crystal  space group  measured  theory  result
InLiI$_{4}$  I$\bar{4}$, No. 82  InLiI4 (P21/c): volume 40.04 Å³/atom (diffraction)  PBE  cell volume per atom 47.7 Å³/atom
sulvanite VCu$_{3}$S$_{4}$  P$\bar{4}$3m, No. 215  density 4 g/cm³ (sulvanite)  r²SCAN  theoretical density 3.95 g/cm^3; energy above the convex hull of competing phases -122 meV atom⁻¹; atomisation energy per atom 4.24 eV/atom
ZnSrSi  P6$_{3}$/mmc, No. 194  density 4.13 g/cm³ (Ni2In type, direct density measurement)  r²SCAN  theoretical density 4.21 g/cm^3; energy above the convex hull of competing phases -78 meV atom⁻¹; atomisation energy per atom 3.16 eV/atom; N(E$_{F}$) 0.17 per eV per atom
CrMn$_{2}$I$_{6}$  Pnnm, No. 58  -  r2SCAN+U+rVV10  maximum local magnetic moment 4.58 μ_B; μ_0M_s 0.00 T; energetic preference for ferromagnetism over the lowest-lying alternative ordering -13 meV per magnetic atom